Simulation summary

Formula, Symmetry, Case, Functional, Average volume per atom [Å3/atom], expt.
ordered Sn0.25Ge0.75S0.25Se0.75, "Pmm2, No. 25", external pressure of 2 GPa, DFT-LDA, 21.2, -
ordered InGa0.5Al0.5O3, "P-6m2, No. 187", external pressure of 4 GPa, DFT-LDA, 10.7, -
HfTa2Mo2C5, C2/m, -, MACE-MPA-0 (machine-learned potential), 11.2, -
potassium tantalum sulfide (KTaS3), "R3m, No. 160", external pressure of 6 GPa, GGA-PBEsol, 21.0, -
Se, C2/m, at 4.5 GPa, GGA-PBE, 21.5, "Se (P21/c) at ambient pressure: volume = 29.25 Å³/atom (150 K, diffraction)"
zinc arsenide (Zn3As2), "Ia-3, No. 206", -, r²SCAN, 20.3, Zn3As2 (Pn-3m): volume = 19.61 Å³/atom (diffraction)
AlAsS2Se2, "P-4, No. 81", +2% axial strain in the [110] direction, PBE+D3(BJ), 26.0, -
hexagonal Ni2Si, -, -, r²SCAN, 10.7, volume = 10.51 Å³/atom (diffraction)